Computed values

| Formula | Symmetry | Case | lab value | Theory | Remark | Maximum zone-center phonon frequency (no LO-TO splitting) [cm^-1] |
|---|---|---|---|---|---|---|
| molybdenum mononitride | P63/mmc, No. 194 | - | - | HSE06 | without LO-TO splitting | 632 |
| KAgH2 | C2/m | - | - | HSE06 | without LO-TO splitting | 1179 |
| Ga2 In2 S5 Se1 | C2, No. 5 | uniaxial strain ∥ [100]: -4.5% | - | r²SCAN | without LO-TO splitting | 368 |
| Ti5CuAl4 | P4/mmm | - | - | PET-OMat-S (machine-learned potential) | without LO-TO splitting | 298 |
| C2 Cl4 S2 | P21/c, No. 14 | - | - | PET-OMat-S+D3(BJ) (machine-learned potential) | without LO-TO splitting | 824 |
| rock-salt gallium nitride | - | - | GaN (F-43m): highest zone-centre phonon = 552 cm⁻¹ | LDA | without LO-TO splitting | 261 |
| scandium phosphate | Cmmm, No. 65 | - | - | PBEsol | without LO-TO splitting | 862 |
| C2 Ge3 Sn1 | P3m1, No. 156 | - | - | PBEsol | without LO-TO splitting | 639 |